{"formula": "rubidium hexachlorotechnetate(IV)", "sg": "No. 225", "xc": "r2SCAN meta-GGA", "depth of absorption at 30.4 nm by TDDFT [nm]": 54.2, "depth of absorption at 58.4 nm by TDDFT [nm]": 7.9, "reflectance at 30.4 nm by TDDFT [%]": 0.42, "reflectance at 58.4 nm by TDDFT [%]": 12.9, "depth of absorption at 30.4 nm over that at 58.4 nm": 6.9}
{"formula": "Sr3AsP", "sg": "No. 62", "xc": "r2SCAN meta-GGA", "formation energy [eV per atom]": -1.32}
{"formula": "Mn2Ga5", "sg": "No. 127", "xc": "r2SCAN+DMFT at 600 K with a fixed double counting", "resistivity's change with a tenth of the assumed scattering rate [%]": 2, "paramagnet's power factor at 600 K by DMFT [μW/(cm K²)]": 0.1, "paramagnet's electronic thermal conductivity at 600 K by DMFT [W/(m K)]": 9.0}
{"formula": "Nb2Te", "sg": "No. 129", "xc": "r2SCAN, from the optical spectrum", "plasma energy of the free electrons [eV]": 2.40}
{"formula": "TiSi2O6", "sg": "No. 15", "xc": "r2SCAN meta-GGA", "shear modulus [GPa]": 71, "Young's modulus [GPa]": 177}
{"formula": "Ba4LaO5", "sg": "No. 79", "xc": "r2SCAN+rVV10", "volume [Å³ per atom]": 20.0}
{"formula": "(10-2) Ti3NbC surface", "sg": "No. 12", "xc": "r2SCAN meta-GGA", "work function [eV]": 3.63}
{"formula": "SrZrTeO6", "sg": "No. 149", "xc": "r2SCAN with the gap of HSE06, with independent particles", "film's extinction coefficient k at 248 nm": 0.01, "film's refractive index n at 248 nm": 2.10}
{"formula": "BiMn2O5", "sg": "Pbam", "xc": "r2SCAN meta-GGA", "bulk modulus [GPa]": 149, "expt.": "bulk modulus 138 GPa (synchrotron powder XRD in diamond anvil cell)"}
{"formula": "α-Ga4GeO8", "xc": "r2SCANh", "magnetic moment [μB per atom]": 0.00}
{"formula": "ZrSn2O6", "sg": "No. 162", "xc": "r2SCAN meta-GGA", "electronic permittivity": 4.33, "lowest optical vibration at Γ [cm⁻¹]": 106, "highest vibration at Γ, with the longitudinal shift [cm⁻¹]": 714, "mean frequency of the polar vibrations [cm⁻¹]": 266}
{"formula": "Ni2SbTe", "sg": "P-6m2", "xc": "G0W0@r2SCAN", "lifetime of electrons at 2 eV by G0W0 [fs]": 5.7, "inelastic mean free path of electrons at 2 eV by G0W0 [nm]": 4.7, "inelastic mean free path of electrons at 5 eV by G0W0 [nm]": 2.4, "lifetime of holes at 2 eV by G0W0 [fs]": 4.0, "inelastic mean free path of holes at 2 eV by G0W0 [nm]": 0.5}
{"formula": "LaIn3S6", "sg": "P21/m", "xc": "HSE06 hybrid DFT", "theoretical least direct gap [eV]": 2.05}
{"formula": "CdSnAsP", "sg": "No. 24", "xc": "r2SCAN+rVV10", "volume [Å³ per atom]": 26.5}
{"formula": "AgMgInSe3", "sg": "No. 8", "xc": "Boltzmann equation in r2SCAN+rVV10", "share of the lattice thermal conductivity that is tunnelling between modes at 300 K by the Boltzmann equation in r2SCAN [%]": 7.27, "ratio of the best direction's lattice thermal conductivity to the worst's at 300 K by the Boltzmann equation in r2SCAN": 1.58, "lattice thermal conductivity in its worst direction at 300 K by the Boltzmann equation in r2SCAN [W/(m K)]": 0.95, "mean width of the phonons, as a share of their frequency, at 300 K by the Boltzmann equation in r2SCAN [%]": 4.69, "mean lattice thermal conductivity at 300 K by the Boltzmann equation in r2SCAN [W/(m K)]": 1.17, "mean lattice thermal conductivity in r2SCAN with dispersion forces at 300 K in grains of 20 nm [W/(m K)]": 0.639}
{"formula": "(121) Ag2GeTeS2 surface", "sg": "No. 44", "xc": "r2SCAN meta-GGA", "surface energy [J/m²]": 0.32}